NpLiSeS (space group R3m, rhombohedral)
functional: r2SCAN shifted to the HSE06 gap
real part of the refractive index at 589 nm with the electric field perpendicular to c: 2.59
n$_c$(589 nm): 2.49

Rb3Eu(BO3)2 (space group Pnnm)
functional: r2SCAN shifted to the HSE06 gap
index of refraction for a-polarized light (589 nm): 1.73
refractive index n along [010] at λ = 589 nm: 1.79
n$_c$(589 nm): 1.96

Lu$_2$CaO$_4$ (space group Cmcm, orthorhombic)
functional: r2SCAN shifted to the HSE06 gap
index of refraction for a-polarized light (589 nm): 2.00
refractive index n along [010] at λ = 589 nm: 1.98
n$_c$(589 nm): 1.92

C$_{18}$H$_{26}$CuN$_4$O$_8$S$_2$ (space group P$\bar{1}$, triclinic)
functional: r2SCAN+rVV10 shifted to the HSE06 gap
refractive index at 589 nm in a direction 16° from the a axis: 1.59
refractive index at 589 nm at 47° to the c axis: 1.75
n (λ = 589 nm, E at 36° to b): 1.89

MnFrAs (space group P4/nmm, tetragonal)
functional: r2SCAN+rVV10 shifted to the HSE06 gap
real part of the refractive index at 589 nm with the electric field perpendicular to c: 3.95
n$_c$(589 nm): 3.71

CaSiAs$_2$ (space group I$\bar{4}$2d, tetragonal)
functional: r2SCAN shifted to the HSE06 gap
real part of the refractive index at 589 nm with the electric field perpendicular to c: 3.57
n$_c$(589 nm): 3.41

C$_{10}$H$_{10}$Cl$_{10}$Cu$_3$N$_2$ (space group P$\bar{1}$, triclinic)
functional: r2SCAN+rVV10 shifted to the HSE06 gap
refractive index at 589 nm in a direction 34° from the a axis: 1.62
n (λ = 589 nm, E at 34° to b): 1.91
refractive index at 589 nm at 29° to the c axis: 2.09

TlNa$_3$K$_2$Cl$_6$ (space group C2/m, monoclinic)
functional: r2SCAN+rVV10 shifted to the HSE06 gap
refractive index n along [010] at λ = 589 nm: 1.71
refractive index at 589 nm at 52° to the c axis: 1.72
refractive index at 589 nm in a direction 37° from the a axis: 1.73

TcCu$_2$KCl$_8$ (space group P$\bar{1}$, triclinic)
functional: r2SCAN+rVV10 shifted to the HSE06 gap
n (λ = 589 nm, E at 9° to b): 2.01
refractive index approximately perpendicular to (001) at a wavelength of 589 nm: 2.09
refractive index at 589 nm in a direction 7° from the a axis: 2.46

NbLaO$_4$ (space group Cmc2$_1$, orthorhombic)
functional: r2SCAN shifted to the HSE06 gap
index of refraction for a-polarized light (589 nm): 2.24
refractive index n along [010] at λ = 589 nm: 2.23
n$_c$(589 nm): 2.20
experiment: NbLaO4 (C2/c): refractive index 2.087 (at 589 nm, least principal value); NbLaO4 (fergusonite, C2/c): refractive index 2.077 (single crystal, least principal value)

PdLi$_2$Br$_6$ (space group P$\bar{3}$1m, trigonal)
functional: r2SCAN+rVV10 shifted to the HSE06 gap
real part of the refractive index at 589 nm with the electric field perpendicular to c: 3.23
n$_c$(589 nm): 2.85

NpPaZn$_2$O$_8$ (space group C2/m, monoclinic)
functional: r2SCAN shifted to the HSE06 gap
refractive index n along [010] at λ = 589 nm: 2.18
index of refraction for a-polarized light (589 nm): 2.31
refractive index at 589 nm normal to the ab plane: 2.50

UAuTlSe$_3$ (space group Cmcm, orthorhombic)
functional: r2SCAN+rVV10 shifted to the HSE06 gap
index of refraction for a-polarized light (589 nm): 3.41
refractive index n along [010] at λ = 589 nm: 3.12
n$_c$(589 nm): 3.64

CuAgSe (space group Pnma, orthorhombic)
functional: r2SCAN shifted to the HSE06 gap
index of refraction for a-polarized light (589 nm): 3.52
refractive index n along [010] at λ = 589 nm: 3.70
n$_c$(589 nm): 3.61

Ba4Au2AsP (space group P2/m)
functional: r2SCAN+rVV10 shifted to the HSE06 gap
n(589 nm) for E ⊥ bc: 4.24
n$_c$(589 nm): 4.22
refractive index n along [010] at λ = 589 nm: 4.27

KMgBr2Cl (space group P21/m)
functional: r2SCAN+rVV10 shifted to the HSE06 gap
refractive index at 589 nm in a direction 4° from the a axis: 1.73
refractive index approximately perpendicular to (001) at a wavelength of 589 nm: 1.75
refractive index n along [010] at λ = 589 nm: 1.76

CuP$_4$S$_3$I (space group Cmce, orthorhombic)
functional: r2SCAN+rVV10 shifted to the HSE06 gap
index of refraction for a-polarized light (589 nm): 2.65
refractive index n along [010] at λ = 589 nm: 2.86
n$_c$(589 nm): 2.64

MgCO$_3$ (space group Pnma, orthorhombic)
functional: r2SCAN shifted to the HSE06 gap
index of refraction for a-polarized light (589 nm): 1.54
refractive index n along [010] at λ = 589 nm: 1.68
n$_c$(589 nm): 1.67
experiment: MgCO3 (R-3c): refractive index 1.51 (powder, at 589 nm, along c, grain immersion in white light); MgCO3 (trigonal, R-3c): refractive index 1.7 (at 589 nm, in the basal plane, 293 K)

CoK$_2$S$_2$ (space group Ibam, orthorhombic)
functional: r2SCAN+rVV10 shifted to the HSE06 gap
index of refraction for a-polarized light (589 nm): 1.91
refractive index n along [010] at λ = 589 nm: 1.91
n$_c$(589 nm): 2.10

RbNbCl6 (space group R-3)
functional: r2SCAN+rVV10 shifted to the HSE06 gap
real part of the refractive index at 589 nm with the electric field perpendicular to c: 2.16
n$_c$(589 nm): 2.15

C$_{28}$H$_{30}$MnN$_4$O$_8$ (space group P$\bar{1}$, triclinic)
functional: r2SCAN+rVV10 shifted to the HSE06 gap
refractive index at 589 nm at 51° to the c axis: 1.53
n (λ = 589 nm, E at 24° to b): 1.80
refractive index at 589 nm in a direction 28° from the a axis: 1.87

AlNaP$_2$S$_6$ (space group Fdd2, orthorhombic)
functional: r2SCAN shifted to the HSE06 gap
index of refraction for a-polarized light (589 nm): 2.14
refractive index n along [010] at λ = 589 nm: 2.22
n$_c$(589 nm): 2.36

CdK$_2$Cs$_2$Sb$_2$ (space group R$\bar{3}$m, rhombohedral)
functional: r2SCAN+rVV10 shifted to the HSE06 gap
real part of the refractive index at 589 nm with the electric field perpendicular to c: 2.65
n$_c$(589 nm): 4.09

PbTl$_2$Br$_2$F$_2$ (space group I4/mmm, tetragonal)
functional: r2SCAN+rVV10 shifted to the HSE06 gap
real part of the refractive index at 589 nm with the electric field perpendicular to c: 2.15
n$_c$(589 nm): 2.39

NaLiZn2F6 (space group C2/c)
functional: r2SCAN shifted to the HSE06 gap
refractive index at 589 nm at 5° to the c axis: 1.38
refractive index at 589 nm for light polarized almost perpendicular to the bc plane: 1.38
refractive index n along [010] at λ = 589 nm: 1.39

15R-MnBaO$_3$
functional: r2SCAN+U shifted to the HSE06 gap
real part of the refractive index at 589 nm with the electric field perpendicular to c: 2.25
n$_c$(589 nm): 2.46

Pd2RuF8 (space group C2/m)
functional: r2SCAN shifted to the HSE06 gap
refractive index at 589 nm in a direction 26° from the a axis: 2.01
refractive index at 589 nm at 21° to the c axis: 2.16
refractive index n along [010] at λ = 589 nm: 2.29

Er$_4$Si$_2$O$_7$S$_3$ (space group I4$_1$/amd, tetragonal)
functional: r2SCAN shifted to the HSE06 gap
real part of the refractive index at 589 nm with the electric field perpendicular to c: 2.22
n$_c$(589 nm): 2.23

Mg$_2$Ba$_2$As$_2$O (space group P6$_3$/mmc, hexagonal)
functional: r2SCAN+rVV10 shifted to the HSE06 gap
real part of the refractive index at 589 nm with the electric field perpendicular to c: 3.21
n$_c$(589 nm): 2.74

VLa$_4$OSe$_6$ (space group P6$_3$mc, hexagonal)
functional: r2SCAN shifted to the HSE06 gap
real part of the refractive index at 589 nm with the electric field perpendicular to c: 2.75
n$_c$(589 nm): 2.82

Ba$_8$P$_5$At (space group I$\bar{4}$, tetragonal)
functional: r2SCAN+rVV10 shifted to the HSE06 gap
real part of the refractive index at 589 nm with the electric field perpendicular to c: 3.58
n$_c$(589 nm): 3.54

Ca$_2$TeF$_2$ (space group I4/mmm, tetragonal)
functional: r2SCAN shifted to the HSE06 gap
real part of the refractive index at 589 nm with the electric field perpendicular to c: 2.36
n$_c$(589 nm): 2.10